L12 Al3Lu / r2SCAN meta-GGA / ΔHf: -0.44 eV per atom
Ba2CsSiO4F (I4/mcm), (100) facet / r2SCAN meta-GGA / surface formation energy: 0.56 J/m2
PbHgO3 (R-3c) / r2SCAN meta-GGA / D_calc: 10.72 g/cc / energy above the lowest-energy combination of other phases: 34 meV/atom / atomization energy per atom: 3.03 eV per atom / total density of states (TDOS) at EF: 0.05 per eV per atom
magnesium silicon nitride (P4_12_12) / r2SCAN meta-GGA / hydrostatic charge constant (dh): 0.0 pC/N / maximum shear piezoelectric coefficient: 0.4 pC/N / maximum thickness-shear electromechanical coupling coefficient k²: 0.0 % / sensor FOM (clamped thin film): 0.7 GV/m
AuCdAgGeTe4 (I-4), (114) facet / r2SCAN meta-GGA / surface formation energy: 0.32 J/m2
AgNbO3 (Pbcm), (111) surface / r2SCAN meta-GGA / surface formation energy: 0.81 J/m2
CoVB3 (Cmcm) / r2SCAN meta-GGA / average volume per atom: 8.1 Å³/atom [lab value: volume = 7.95 Å³/atom (diffraction)]
TaTiHf2Pb2BaKS12 (P1) / r2SCAN meta-GGA / average volume per atom: 22.8 Å³/atom
BeGaAsTe (R3m) / DD-r²SCANH with spin-orbit coupling / bandgap difference (lowest direct − fundamental, DD-r2SCANH): 0.00 eV
CaMgSn3O8 (P63mc) / r2SCAN meta-GGA / average volume per atom: 13.3 Å³/atom
potassium fluoride (P6_3/mmc) / r2SCAN meta-GGA / phonon frequency with the largest IR intensity: 194 cm^-1 / IR intensity of the strongest mode: 188 km/mol per formula unit / volume-normalized sum of all IR mode intensities: 7.80 km/mol per Å³ / relative contribution of the strongest band to the total infrared intensity: 65 % / maximum zone-center phonon frequency without the nonanalytic correction: 288 cm^-1 [lab value: KF (Fm-3m): highest zone-centre phonon = 185.8 cm⁻¹]
HgCd2ZnSe4 (I-42m), temperature: 400 / Boltzmann equation in r²SCAN+rVV10 / κl,avg (400 K, phonon BTE, r2SCAN): 0.99 W/m·K / r2SCAN BTE phonon thermal conductivity κph in the direction of poorest heat conduction at 400 K: 0.98 W/m·K / ratio of κL in the most conductive direction to that in the least conductive at 400 K (Boltzmann transport, r²SCAN): 1.02 / mean ratio of phonon line width to phonon frequency at 400 K (DFT-BTE, r2SCAN): 5.27 % / fraction of the phonon thermal conductivity carried by interband tunneling at 400 K (r2SCAN BTE): 12.85 %